Computed values

Within DFT (r2SCAN), Au$_{2}$Ag$_{3}$Mg [Cmmm] is found to have a ρ × λ (worst axis) of 11.0 ×10⁻¹⁶ Ω m².

Within DFT (r2SCAN), SnRh$_{5}$LaP$_{2}$ [P4/mmm] is found to have a density of states at the Fermi energy including spin-orbit interaction of 0.40 per eV per atom.

CsTaNiS3 [P21/m] was studied in DFT (r2SCAN), where its free-carrier plasma frequency equals 0.41 eV, its rms band velocity at the Fermi level equals 1.62 ×10⁵ m/s, its resistivity–mean free path product (ρλ) equals 577 ×10⁻¹⁶ Ω m², its plasma frequency along the direction where it is lowest equals 0.13 eV, its max. plasma freq. equals 0.61 eV and its figure of merit ρλ along the optimal transport axis equals 288 ×10⁻¹⁶ Ω m².

SrCu6Ga6 [Immm] was studied in DFT (r2SCAN), where its volume equals 15 Å^3/atom.

HfTe$_{3}$O$_{8}$ [Ia-3] was studied in r2SCAN + spin-orbit coupling, where its energy separation of the spin-split valence bands equals 0.00 meV, its valence-band spin-splitting constant equals 0.00 eV Å, its spin splitting Δ$_{CB}$ equals 0.00 meV and its conduction-band spin-splitting constant α equals 0.00 eV Å.

Lu2Pd2In [P4/mbm] was studied in DFT (r2SCAN), where its volume equals 21 Å^3/atom.

Within DFT (r2SCAN), Pt$_{2}$Sc$_{2}$Si [C2/c] is found to have a density of states at the Fermi energy including spin-orbit interaction of 0.46 per eV per atom and an atomisation energy per atom including spin-orbit effects of 5.78 eV/atom.

Within r2SCAN+rVV10, C$_{7}$H$_{7}$NO$_{3}$ [P-1] is found to have a volume of 9 Å^3/atom. In experiments on it, the volume is 9.92 Å³/atom (150 K, diffraction).